{"formula": "ScP3N6", "sg": "P21", "case": "spin-paired calculation", "xc": "r2SCAN+rVV10", "volume [Å³ per atom]": 11}
{"formula": "CoMnTe2", "sg": "P-4m2", "xc": "r2SCAN+rVV10", "volume [Å³ per atom]": 25}
{"formula": "La3Mg3PdGe2", "sg": "P-62m", "xc": "r²SCAN", "density [g/cm³]": 5.55, "energy above competing phases [meV/atom]": -44, "cohesive energy [eV/atom]": 3.96, "states at Fermi level [per eV per atom]": 0.61}
{"formula": "hieratite (K2SiF6)", "xc": "r²SCAN", "volume [Å³ per atom]": 14, "observed": "volume 14.95 Å³/atom (298 K, diffraction)"}
{"formula": "Y4O5", "sg": "C2", "xc": "r²SCAN", "volume [Å³ per atom]": 17}
{"formula": "KFe4O8", "sg": "I4/m", "xc": "r²SCAN", "density [g/cm³]": 4.62, "energy above competing phases [meV/atom]": 25, "cohesive energy [eV/atom]": 4.79, "states at Fermi level [per eV per atom]": 0.45}
{"formula": "WMn2Al2Si4", "sg": "I4/mmm", "xc": "r²SCAN", "largest atomic moment [μB]": 0.24, "magnetisation [T]": 0.00, "size of the spin polarisation at Fermi level [%]": 0.00, "lead of parallel spins over the best other order [meV per magnetic atom]": -203}
{"formula": "HgSe2S4", "sg": "C2", "xc": "HSE", "theoretical band gap [eV]": 2.2}
{"formula": "Rb2PdSe2", "sg": "Immm", "xc": "r2SCAN+rVV10", "bulk modulus [GPa]": 33}
{"formula": "Li3Te2", "sg": "P6/mmm", "xc": "r²SCAN", "net magnetic moment [μB per atom]": 0.0}
{"formula": "NaLi4Sc6Cr3O6(CO3)10", "sg": "P-1", "xc": "r²SCAN", "shear modulus [GPa]": 39, "Young's modulus [GPa]": 98}
{"formula": "Rb3LaF6", "sg": "P21/c", "xc": "PBE0", "net magnetic moment [μB per atom]": 0.0}
{"formula": "LiBe3O2(BO3)", "sg": "P21", "xc": "diffusion Monte Carlo on cohesion (with LDA's fixed nodes)", "cohesive energy by diffusion Monte Carlo [eV per atom]": 5.97}
{"formula": "ScInSe3", "sg": "F222", "xc": "r2SCAN+rVV10", "volume [Å³ per atom]": 25}
{"formula": "AgFeO(SeO3)", "sg": "P-1", "xc": "r2SCAN+U+rVV10", "largest atomic moment [μB]": 3.83, "magnetisation [T]": 0.00, "lead of parallel spins over the best other order [meV per magnetic atom]": -101}
{"formula": "Re2RuZn2P3", "sg": "Pm", "xc": "r2SCAN+rVV10", "remark": "the magnetic order is undecided", "net magnetic moment [μB per atom]": 0.0}
{"formula": "Mn2PdBi2", "sg": "P2/m", "xc": "r2SCAN+rVV10", "net magnetic moment [μB per atom]": 0.0}
{"formula": "CoGaNbO6", "sg": "P42nm", "xc": "r2SCAN+U", "net magnetic moment [μB per atom]": 0.0}
{"formula": "AgNiO3", "sg": "Cmmm", "xc": "r²SCAN", "lowest plasma frequency of any direction [eV]": 1.76, "highest plasma frequency of any direction [eV]": 2.12, "plasma frequency along a [eV]": 1.76, "plasma frequency along b [eV]": 1.81, "plasma frequency along c [eV]": 2.12, "root-mean-square Fermi velocity [10⁵ m/s]": 2.51}
{"formula": "FeSb", "sg": "Pbcm", "xc": "r²SCAN", "volume [Å³ per atom]": 18}
{"formula": "CaC2-II", "sg": "C2/c", "xc": "the RPA on formation and cohesion (on r2SCAN's orbitals)", "formation energy by the RPA [eV per atom]": -0.23, "cohesive energy by the RPA [eV per atom]": 5.49, "observed": "CaC2 (C11, I4/mmm): formation enthalpy -59.8 kJ/mol (298 K)"}
{"formula": "Ba4CaScRuMoO12", "sg": "Pmmn", "xc": "r2SCAN+U+rVV10", "bulk modulus [GPa]": 143}
{"formula": "Li2MgCdHfO5", "sg": "Cm", "xc": "r²SCAN", "formation energy [eV per atom]": -2.6}
{"formula": "zinc blende MgTe", "xc": "HSE06+D3", "theoretical band gap [eV]": 3.5, "observed": "band gap 3.4 eV (zincblende, direct, low temperature)"}
{"formula": "Ta2WO8", "sg": "Cm", "xc": "r²SCAN", "theoretical band gap [eV]": 2.1}
{"formula": "LiCaSb", "sg": "Pnma", "xc": "HSE", "theoretical band gap [eV]": 1.2}
{"formula": "ScZrMn3Co", "sg": "P63mc", "xc": "r²SCAN", "density [g/cm³]": 6.41, "energy above competing phases [meV/atom]": 47, "cohesive energy [eV/atom]": 4.19, "states at Fermi level [per eV per atom]": 0.75}
{"formula": "Mn2InCrS6", "sg": "C2/m", "xc": "r2SCAN+rVV10", "volume [Å³ per atom]": 19}
{"formula": "AuGaSiO5", "sg": "P21/c", "xc": "r²SCAN", "formation energy [eV per atom]": -1.8}
{"formula": "MoGa2B", "sg": "Cmmm", "xc": "r²SCAN", "density [g/cm³]": 7.46, "energy above competing phases [meV/atom]": 162, "cohesive energy [eV/atom]": 4.49, "states at Fermi level [per eV per atom]": 0.30}
{"formula": "Sr2RhO5", "sg": "Pna21", "xc": "r²SCAN", "twist of the spin spiral [° per nm]": 272, "period of the spin spiral [Å]": 13, "angle from collinear of the spiral's nearest spins that turn [°]": 85}
{"formula": "NiPd", "sg": "P4/mmm", "xc": "PBEsol+DMFT at 600 K with a fixed double counting", "magnetic ions' share of the states at the poorer edge of the gap by DMFT, taken as 0 if there is no gap or a wide band sets it [%]": 0.00}